Task: estimate the PBE+U result for monoclinic Pb₂NiVO₆ (C2/m).
Answer: max. atomic spin moment m_s 1.780 Bohr magnetons

Task: estimate the WC result for trigonal GaAl₂B₃N₆ (P3m1) (+4.5% shear deformation between [11-20] and [1-100]) (remark: doubtful).
Answer: electron effective mass m* 0.59 mₑ

Q: What does rSCAN give for RbO (P-62m)?
A: The calculated band gap is 2.34 eV.

Q: What does DFT-PBEsol give for Al3PAsSb (Imm2) (on the lattice of Ga3PAsSb)?
A: The nearest-neighbor distance averaged over all atoms is 2.453 Å and the average of the 4 shortest interatomic distances from the Al site is 2.487 Å.

Task: estimate the DFT-r2SCAN result for orthorhombic ordered Si₀.₅Ge₀.₅ (Ama2) (ε_[100] = -1.6%, uniaxial).
Answer: maximum first-shell Si–neighbour separation r_max 2.418 Å and average transverse strain 0.303 %

Q: What does PBE0+D4 give for w-boron nitride (ε_[0001] = +3%, uniaxial)?
A: The calculated band gap is 7.27 eV.
In the lab, unstrained BN (hexagonal, P63/mmc) shows a band gap of 6.5 eV (approximate).

Task: estimate the PW91 result for RuPtPdNi (Pmmm).
Answer: atomic volume 14.0 Å³/atom

Task: estimate the DFT-PBEsol result for tetragonal neodymium antimonide (NdSb) (I4/mmm) (+1.5% shear deformation between [100] and [001]).
Answer: electronic DOS in a window of about ±0.4 eV centered on the Fermi energy 2.778 states/eV per atom, max. atomic spin moment m_s 3.004 Bohr magnetons, strain energy 0.290 meV/atom and shearing stress 0.202 GPa
In the lab, unstrained NdSb (phase not stated) shows an ordered moment of 2.99 μB (for Nd, 4.2 K).

Task: estimate the MS2 result for Hf2ZrTiO8 (Pm).
Answer: calculated band gap 3.49 eV

Task: estimate the DFT-r2SCAN result for trigonal Ge₂As₂Te₅ (P-3m1) (under 0.5 GPa pressure) (remark: doubtful: the gap is so narrow that the bands may be inverted).
Answer: electron effective mass m* 0.08 mₑ

Q: What does DFT-PBEsol give for rhombohedral ordered Sn₀.₅Si₀.₅C (R3m)?
A: The C13 is 65.43 GPa, the C33 is 401.7 GPa and the C44 is 99.53 GPa.

Task: estimate the DFT-PBEsol result for rhombohedral Si₅C₃Ge₂ (R3m).
Answer: E_form 0.24 eV/atom

Task: estimate the DFT-PBEsol result for orthorhombic AlSi₂Se₆ (C222).
Answer: E_form -0.18 eV/atom

Q: What does DFT-PBEsol give for tetragonal MgLu₂O₄ (I4/mmm) (cell parameters taken from MgSc₂O₄)?
A: The nearest-neighbor distance averaged over all atoms is 1.931 Å and the mean first-shell distance ⟨R⟩ for the Lu site is 2.005 Å.

Q: What does DFT-PBEsol give for trigonal CsRbTiF₆ (P3m1)?
A: The atomic volume is 17.3 Å³/atom.

Q: What does DFT-PBE give for Cd6HgSeTe6 (Cm)?
A: The calculated direct gap E_g,dir is 0.264 eV.

Task: estimate the DFT-PBEsol result for rhombohedral Zr₄NbN₅ (R-3m).
Answer: calculated band gap 0.00 eV

Task: estimate the DFT-PBEsol result for antiperovskite Yb₃SnO.
Answer: electronic DOS in a window of about ±0.2 eV centered on the Fermi energy 0.693 states/eV per atom

Q: What does DFT-r2SCAN give for Cd2Bi (P6/mmm) (on the lattice of In2Bi)?
A: The mean magnitude of the group velocity on the Fermi surface is 8.665 10⁵ m/s.

Task: estimate the DFT-PBEsol result for trigonal Al₂GaP₂As (P3m1).
Answer: bulk modulus K 81 GPa

Task: estimate the DFT-PBEsol result for CaCu3Ti4O12 (Im-3) (+1.5% biaxial strain in the (001) plane).
Answer: max. atomic spin moment m_s 0.523 Bohr magnetons
As measured, unstrained CaCu3Ti4O12 (Im-3) has an ordered moment of 0.796 μB (for Cu, 2 K, four-circle neutron diffraction).

Q: What does rev-vdW-DF2 give for monoclinic ordered GeS₀.₂₅Se₀.₇₅ (Pm)?
A: The lattice constant c is 10.87 Å, the density is 5.085 g/cm³, the nearest-neighbor distance averaged over all atoms is 2.529 Å and the β angle of the conventional unit cell is 90.39 deg.

Q: What does DFT-PBE give for tetragonal Ti₂Sn₃O₁₀ (P4₂/mnm)?
A: The E_form is -2.15 eV/atom.

Q: What does PET-MAD-S 1.6 (machine-learned potential) give for trigonal CSi₅ (P3m1)?
A: The E_form is 0.26 eV/atom.